Computed values

compound & space group & case & theory & result & lab value \\
\hline
LiAg3 & I4/mmm, tetragonal & - & GGA-PBEsol & density of states N(E) averaged over approximately EF ± 0.2 eV 0.288 states/eV per atom; ⟨vF⟩ 10.77 10⁵ m/s & - \\
MnCoNi2 & Pmmm, orthorhombic & -3.6% uniaxial strain along [100] & WC & net magnetization 0.0 μB per atom & - \\
Hf2ZrV & Imm2, orthorhombic & - & GGA-PBE & cell parameter a 3.381 Å; unit cell dimension b 9.843 Å; c-axis lattice parameter 4.939 Å; crystal density 10.09 g/cm3; ⟨dNN⟩ 2.808 Å; minimum first-shell coordination distance d_min of Hf 2.790 Å & - \\
wurtzite AlN & - & - & r²SCAN & lowest zone-center optical phonon frequency (negative if imaginary) 249.5 cm^-1; orientationally averaged electronic relative permittivity εr,∞ 4.200; directionally averaged long-wavelength refractive index 2.050; birefringence Δn (ne − no) 0.046 & electronic permittivity 4.6, refractive index 2.15 (at 413.3 nm) \\
HgSO4 & Pmn21 & - & GGA-PBE & atomic volume 14 Å3/atom & volume 12.59 Å³/atom (diffraction) \\
monoclinic HfO2 & P21/c & +1.5% biaxial strain in the (001) plane & PET-OMat-S (machine-learned potential) & strain-induced change in total energy 6.287 meV atom⁻¹; ⟨σ∥⟩ (tension positive) 5.733 GPa & - \\
Ti2GaAl & P4/mmm, tetragonal & +3% uniaxial strain along [110] & rVV10 & density of states N(E) averaged over approximately EF ± 0.2 eV 0.845 states/eV per atom; ⟨vF⟩ 3.431 10⁵ m/s & - \\
SrPbSnTiO6 & I-4 & - & DFT-LDA & mh* (harmonic average over directions) 1.270 m0 & - \\